At the PBEsol, quasi-harmonic to first order level, tetragonal Y4H5 (space group P-42m, no. 111) shows an average α_L (PBEsol, 300–1000 K) of 11.1 ppm/K, a PBEsol coefficient of linear thermal expansion (CLTE) at 300 K, averaged over the three axes of 6.9 ppm/K and a mode-averaged Grüneisen parameter at 300 K calculated with the PBEsol functional of 0.90.

According to GW (G₀W₀@r2SCAN), monoclinic (NF3)(BrF5) (space group Cm, no. 8) (start: r²SCAN) has a calculated band gap of 8.81 eV.

At the HSE06 level, cotunnite-type PbBr2 shows a calculated band gap of 4.05 eV. In the lab, it shows a band gap of 4.1 eV (8 K, two-photon excitation spectroscopy).

According to r2SCAN, initial state alone, orthorhombic LiInSiSe4 (space group P2221, no. 17) (element: Se) has an average selenium 3d5/2 XPS binding energy (initial-state estimate) of 52.96 eV and a site-to-site spread (max − min) of Se 3d5/2 binding energies in the initial-state approximation of 1.57 eV.

At the HSE06, on the structure from r2SCAN level, monoclinic K2Hf(BO3)2 (space group P21/m, no. 11) shows an ε_∞ (HSE06) of 2.70.

At the rev-vdW-DF2 level, orthorhombic SnOF2 (space group Imma, no. 74) shows a crystal density of 4.80 g/cc and a decomposition energy ΔE_d (compound minus competing phases) of 61 meV/atom. In experiments on SnOF2 (cubic), the density is 4.77 g/cm³.

At the r2SCAN level, hexagonal CuNbSe2 (space group P63mc, no. 186) shows a heat of formation of -0.70 eV per atom.

At the r2SCAN level, cubic IrBe2Zn (space group Fm-3m, no. 225) shows an average volume per atom of 10.8 Å3/atom.

According to HSE06, on the structure from r2SCAN+rVV10, of the electrons alone, at long wavelengths, cubic Ba2PtTe (space group Fm-3m, no. 225) has a HSE06 refractive index of 3.310 and a birefringence Δn calculated with HSE06 of 0.000.

At the r2SCAN, for the best-conducting or the mean polarisation level, tetragonal ZrAl3 shows a lowest plasmon energy for the electric field along the most conductive direction or averaged over directions of 16.40 eV.

At the HSE06 level, CsNaCuI3 (space group Cmcm) shows a calculated band gap of 3.91 eV.

At the r2SCAN level, Nd14Ti15O39S12 (space group Pmm2) shows a low-frequency dielectric constant of 94.8.

According to r2SCAN+rVV10, TiNF (space group I41md) has an average volume per atom of 12.3 Å3/atom.

At the HSE06 level, KBiSe2 (space group R-3m) shows a calculated band gap of 1.71 eV. Experimentally, it has a band gap of 1.09 eV (powder, diffuse reflectance).

At the an independent-particle absorption spectrum (r2SCAN, shifted to HSE06's gap) level, Ge2TeS (space group Cm) shows a threshold energy hν for an absorption coefficient of 1 per micron of 1.07 eV, a high-frequency dielectric constant ε_∞ in the independent-particle approximation of 23.32, a spread in the absorption edge across light polarizations of 0.18 eV and a calculated blueshift of the optical absorption onset from the electronic band gap of 0.08 eV.

According to anisotropic Eliashberg theory in r2SCAN, γ-TiH (space group P42/mmc, no. 131) has a r2SCAN superconducting critical temperature from the anisotropic Eliashberg equations of 0.0 K.

According to r2SCAN+rVV10, rhombohedral ThReN3 (space group R-3c, no. 167) has a spectral bandwidth of optical hyperbolicity of 0.00 eV, a C*_ab of 12, a lightness index L* of 61, a redness (a*) of -7, a b* of -10 and a minimum plasma energy over polarizations of 4.02 eV.

At the HSE06 level, Cs2Ge2IBr5 (space group Pm) shows a calculated band gap of 1.26 eV.

According to r2SCAN+rVV10, from the Fermi surface, trigonal TaPb4Se2 (space group P-3m1, no. 164) has a direction-averaged plasma frequency of 5.58 eV.

According to r2SCAN+rVV10, Cs3RbKI5 (space group R3m) has a dn_avg/dP of 41.10 10⁻³ per GPa, a stress-optical constant C_max of 35.1 per TPa, a maximum acousto-optic figure of merit M_2 for longitudinal waves of 41.29 10⁻¹⁵ s³/kg and a maximum n⁷p²/(ρv) for Brillouin scattering of 292.4 10⁻⁹ m² s/kg.

At the r2SCAN, of the electrons alone, at long wavelengths level, orthorhombic K2BeF4 (space group Pnma, no. 62) shows a double refraction of 0.007 and a real part of the refractive index of 1.395.

At the r2SCAN+rVV10 level, B2S3 (space group P-6c2) shows a calculated Kane parameter E_p for the transition across the lowest direct bandgap of 1.48 eV.

According to PBE, cubic Y4Ir3 (space group I-43d, no. 220) has a crystal density of 9.74 g/cc, a decomposition energy ΔE_d (compound minus competing phases) of 67 meV/atom, a crystal binding energy relative to isolated atoms of 6.25 eV per atom and a DOS(E_F) of 0.48 per eV per atom.

According to r2SCAN, orthorhombic Er2PdGe6 (space group Amm2, no. 38) (remark: 4f moments left out) has a net magnetization of 0.00 μ_B/atom.